First-principles data

Experiment gives unstrained YCuO2 (phase not stated) an optical gap of 3.5 eV. B3LYP predicts that delafossite YCuO2 [R-3m] (+3% (0001) biaxial strain, out-of-plane dimension fixed) has a theoretical Eg of 4.50 eV.
AM05 gives CdScPdNi [P4/nmm] a density of states N(E) averaged over approximately EF ± 0.4 eV of 0.479 states/eV per atom.
PET-OMAD-S (machine-learned potential) gives CoCuAl2 [I4/mmm] (-2% uniaxial strain along [110]) a volume of 12.0 A^3/atom.
GGA-PBEsol predicts that CaSnZn2O4 [P2/m] has a volume of 12.1 A^3/atom.
When ZnMoO4 (P-1) is measured, the volume is 14.27 Å³/atom (diffraction). r²SCAN gives ZnMoO4 [I41/a] a volume of 11.2 A^3/atom.
r²SCAN gives La4PdPS2 [P2/m] a volume of 26.8 A^3/atom.
HSE gives NaCu3Te2 [R-3m] (remark: doubtful: it includes the strain energy of another functional's geometry) a ΔEf of -0.39 eV atom⁻¹.
PET-OMAD-S (machine-learned potential) predicts that SnPbMg2Se2Te2 [P3m1] ((0001) in-plane biaxial strain of -1%) has an elastic strain energy of 1.223 meV/atom and an average in-plane stress (σxx + σyy)/2 (tensile > 0) of -0.631 GPa.
GGA-PBEsol predicts that Nb2MoNi [P4/mmm] has a ΔEf of -0.09 eV atom⁻¹.
GGA-PBEsol predicts that K2LiMnH6 [P-3m1] has a volume of 13.2 A^3/atom.
PET-MAD-S 1.6 (machine-learned potential) gives Ag2HgPbS2Te2 [C2] a polycrystalline shear modulus in the Voigt-Reuss-Hill approximation of 9.89 GPa, an aggregate Young's modulus Y (VRH) of 27.52 GPa, a Voigt-Reuss-Hill Poisson ratio ν_VRH of 0.391, an isotropic aggregate VP of 2.893 km s⁻¹, a vt (polycrystal) of 1.225 km s⁻¹ and a θD^el of 133.2 K.
DFT-LDA gives UCoSb2 [P4/nmm] (remark: not the ground state) a density of states N(E) averaged over approximately EF ± 0.2 eV of 2.032 states/eV per atom, a spin polarization near EF of 35.16 % and a highest spin magnetic moment among all atomic sites of 0.969 μB.
GGA-PBEsol predicts that YLuAl2O6 [P-3m1] has an effective mass of electrons of 0.38 m0.
PET-OMat-S (machine-learned potential) gives SC16 GaAs ((001) in-plane biaxial strain of +0.8%) an elastic strain energy of 1.027 meV/atom and an average in-plane stress (σxx + σyy)/2 (tensile > 0) of 0.924 GPa.
PET-OMat-S (machine-learned potential) predicts that Fe6Co2MnNi [I4mm] (I4mm configuration, 71% heteroatomic pairs) has a ΔEf of 0.02 eV atom⁻¹.
DFT-LDA gives a sheet of Sn2SeTe (lattice fixed to that of Ge2SeTe) a theoretical Eg of 0.00 eV.
r²SCAN predicts that Cd4S3Se [Pc] has a ΔEf of -0.78 eV atom⁻¹.
r²SCAN predicts that Hf2ZrS4Te2 [P3m1] has a density of states N(E) averaged over approximately EF ± 0.2 eV of 0.198 states/eV per atom.
Experimentally, unstrained WO3 (P21/c) has a refractive index of 2.3. r²SCAN predicts that tetragonal WO3 [P4/ncc] (uniaxially strained by -1.5% along [001]) (remark: doubtful: the cell's symmetry or starting geometry may have kept it from a lower structure) has a strong-absorption onset (α = 10 μm⁻¹) of 2.271 eV, a reflectivity at 589 nm of 26.24 %, a RI at 589 nm of 3.090, a k at 589 nm of 0.169, a RI at 193 nm of 0.831 and a k at 193 nm of 1.164.
GGA-PBEsol predicts that Mg4Sn3GeAs8 [P1] (uniaxially strained by +2% along [001]) has a theoretical Eg of 0.54 eV.
r²SCAN gives TiO [P-62m] (+0.75% biaxial strain in the (0001) plane) a density of states N(E) averaged over approximately EF ± 0.2 eV of 0.113 states/eV per atom, an elastic strain energy of 1.742 meV/atom and an average in-plane stress (σxx + σyy)/2 (tensile > 0) of 3.404 GPa.
PET-OMat-S (machine-learned potential) gives V5IrSi2 [P-4m2] a bulk modulus B0 of 208 GPa.
Measurements on CuO2 (Fmmm) find a volume of 18.93 Å³/atom (diffraction). r²SCAN+D3(BJ) gives CuO2 [P42/mnm] a volume of 9.3 A^3/atom.
PET-OMat-S (machine-learned potential) predicts that Sc5Sb4Se [I4/m] (lattice fixed to that of Sc5Sb4Te) has a stiffness matrix element C44 of 23.89 GPa, a Voigt-Reuss-Hill Poisson ratio ν_VRH of 0.258, an isotropic aggregate VP of 4.446 km s⁻¹, a vt (polycrystal) of 2.539 km s⁻¹ and a θD^el of 285.2 K.
GGA-PBEsol gives RbMgCrCl6 [P312] (spin-polarized, FM) a volume of 27.6 A^3/atom.
MACE-MPA-0 (machine-learned potential) predicts that CaFeCoSiGe [P4mm] has a ΔEf of -0.45 eV atom⁻¹.
GGA-PBEsol predicts that AgAlSe2O8 [C2/m] (at p = 6 GPa) has an effective mass of electrons of 0.45 m0.
MACE-MPA-0 (machine-learned potential) predicts that ZrTaGaC [P3m1] has a stiffness matrix element C44 of 95.63 GPa, a Voigt-Reuss-Hill Poisson ratio ν_VRH of 0.263, an isotropic aggregate VP of 5.273 km s⁻¹, a vt (polycrystal) of 2.990 km s⁻¹ and a θD^el of 395.8 K.
GGA-PBEsol gives CsMnFeO6 [P-31m] (remark: not the ground state; doubtful) a ΔEf of -1.32 eV atom⁻¹.
MACE-MPA-0 (machine-learned potential) predicts that Hf3Si [Pmmn] has a volume of 19.1 A^3/atom.
GGA-PBEsol predicts that Ca2TiSnO6 [Fm-3m] has a lowest zone-center optical phonon frequency (negative if imaginary) of -225.6 cm⁻¹, a relative permittivity εr (electronic contribution, averaged over directions) of 4.943, a directionally averaged long-wavelength refractive index of 2.223 and a birefringence (ne − no) of 0.000.
PET-OMAD-S+D3(BJ) (machine-learned potential) predicts that Mg4WTe3O16 [C2] ((001) in-plane biaxial strain of -3%) has an elastic strain energy of 17.46 meV/atom and an average in-plane stress (σxx + σyy)/2 (tensile > 0) of -8.890 GPa.